Calculated properties

Crystal	Symmetry	Case	experiment	Method	Remark	Result
famatinite Cu3SbS4	-	-	Cu3SbS4 (I-42m): highest zone-centre phonon = 344 cm⁻¹ (film, Raman)	AM05	without LO-TO splitting	top zone-centre optical mode 308 cm-1
MgCd3SeTeS2	Amm2	-	-	MACE-MPA-0 (machine-learned potential)	-	bulk modulus B0 43 GPa
AlB7N8	P3m1	(0001) plane strained biaxially by -0.5%	-	PET-OMat-S (machine-learned potential)	-	average lattice thermal conductivity at 300 K 248.7 W/m-K; in-plane (⊥ c) lattice thermal conductivity at 300 K 325.4 W/m-K; lattice thermal conductivity in the c direction at 300 K 95.43 W/m-K; mean κ_lat of the monoisotopic crystal at T = 300 K 327.9 W/m-K
NaLi2N9	C2/m	-	-	vdW-DF2	-	directionally averaged hole effective mass (harmonic mean) 2.151 m_0; highest phonon frequency at q = 0 for the cell used in the calculation 2153 cm-1; mixing enthalpy with respect to R-3m NaN3 and R-3m LiN3 6.991 meV per atom